DFT results

| crystal | symmetry | expt. | theory | real part of the refractive index | linear birefringence |
|---|---|---|---|---|---|
| LiSnP | P63mc, hexagonal | - | r2SCAN, of the electrons alone, at long wavelengths | 3.260 | 0.426 |
| CaZn2N2 | P-3m1, trigonal | - | r2SCAN, of the electrons alone, at long wavelengths | 2.642 | 0.034 |
| NaLaTi2O6 | R32, rhombohedral | - | r2SCAN, of the electrons alone, at long wavelengths | 2.423 | 0.021 |
| KNO3 | P63mc, hexagonal | KNO3 (Pnma): refractive index = 1.335 (at 589 nm, lower of two listed indices); KNO3 (niter, Pnma): size of the birefringence = 0.172 (single crystal, at 589 nm) | r2SCAN, of the electrons alone, at long wavelengths | 1.440 | 0.162 |
| YBiSb2O8 | C2, monoclinic | - | r2SCAN, of the electrons alone, at long wavelengths | 2.133 | 0.055 |
| K2TeSe2 | Immm, orthorhombic | - | r2SCAN, of the electrons alone | 2.694 | 1.573 |
| RbNa2B3O6 | C2/c, monoclinic | - | r2SCAN, of the electrons alone, at long wavelengths | 1.524 | 0.106 |
| CaRe2O8 | I-4 | - | r2SCAN, of the electrons alone, at long wavelengths | 1.763 | 0.062 |
| K2Ca(TeO3)2 | R-3m | - | r2SCAN, of the electrons alone, at long wavelengths | 1.732 | 0.173 |
| TbSiBO5 | P21/c | - | r2SCAN, of the electrons alone, at long wavelengths | 1.781 | 0.008 |
| BaLaGaO4 | I4mm, tetragonal | - | r2SCAN, of the electrons alone, at long wavelengths | 2.111 | 0.055 |
| WMo2Te2O15 | Cc, monoclinic | - | r2SCAN, of the electrons alone, at long wavelengths | 2.358 | 0.229 |
| GaPO4 | C2221 | GaPO4 (quartz type, P3121): refractive index = 1.603 (at 589 nm) | r2SCAN, of the electrons alone, at long wavelengths | 1.567 | 0.008 |
| VO(PO4) | Pnma, orthorhombic | - | r2SCAN, of the electrons alone, at long wavelengths | 1.876 | 0.236 |
| perovskite KMgF3 | Pm-3m | refractive index = 1.404 (at 632.8 nm) | r2SCAN, of the electrons alone, at long wavelengths | 1.423 | 0.000 |
| KSr(CO3)F | P-6m2, hexagonal | size of the birefringence = 0.1049 (at 1064 nm, refractive indices measured at five wavelengths) | r2SCAN, of the electrons alone, at long wavelengths | 1.500 | 0.108 |